Computed values

Calculations on cubic Sc4GeTe3 [No. 221] (Immm-type order, 50% pairs of dissimilar atoms) with MACE-MPA-0 (machine-learned potential) yield an atomic volume of 24.4 Å³ per atom.
With DFT-r2SCAN, we obtain for orthorhombic SrCaMgPAs [No. 36] (+1.2% (100) biaxial strain) an atomic volume of 26.5 Å³ per atom.
Calculations on tetragonal MoNi2Cu [No. 123] with DFT-PBEsol yield an atomic volume of 11.8 Å³ per atom.
With MACE-MPA-0+D3(BJ) (machine-learned potential), we obtain for RuO4 [C2/c] (+0.75% uniaxial strain along [100]) an atomic volume of 15.6 Å³ per atom.
Measurements on Ag4HgGe2S7 (Cc) find a volume of 22.32 Å³/atom (diffraction). With DFT-PBEsol, we obtain for monoclinic Ag4HgGe2S7 [No. 9] an atomic volume of 21.9 Å³ per atom.
With DFT-r2SCAN, we obtain for orthorhombic YLu2Sc3Pd6 [No. 71] an atomic volume of 19.2 Å³ per atom.
Calculations on NaCl-type NpSe with DFT-r2SCAN yield an atomic volume of 25.1 Å³ per atom.
With SevenNet-l3i5 (machine-learned potential), we obtain for tetragonal TaNbPd [No. 129] an atomic volume of 17.4 Å³ per atom.
In the lab, unstrained TiB (Pnma) shows a volume of 10.67 Å³/atom (diffraction). With r²SCAN+rVV10, we obtain for B27-TiB (+4.5% [100] uniaxial strain) an atomic volume of 10.9 Å³ per atom.
Calculations on tetragonal Mn2SnGe [No. 107] (+3% (001) biaxial strain) with DFT-PBEsol yield an atomic volume of 15.3 Å³ per atom.
With PET-OMAD-S+D3(BJ) (machine-learned potential), we obtain for hexagonal Xe [No. 194] an atomic volume of 55.1 Å³ per atom.
Calculations on α-oxygen (O) (initial space group C2/m) with BEEF-vdW yield an atomic volume of 18.3 Å³ per atom.
Calculations on rhombohedral MgHg2Cd2Te5 [No. 160] with DFT-PBEsol yield an atomic volume of 34.2 Å³ per atom.
Measurements on NpCl3 (P63/m) find a volume of 25.36 Å³/atom (diffraction). Calculations on hexagonal NpCl3 [No. 176] with DFT-r2SCAN yield an atomic volume of 25.6 Å³ per atom.
Calculations on triclinic Ti2TaMoC3 [No. 2] (P-1-type order, 80% pairs of dissimilar atoms) with DFT-PBEsol yield an atomic volume of 11.5 Å³ per atom.
Calculations on monoclinic La2CuP2O [No. 12] (-0.5% (001) biaxial strain) with DFT-r2SCAN yield an atomic volume of 20.0 Å³ per atom.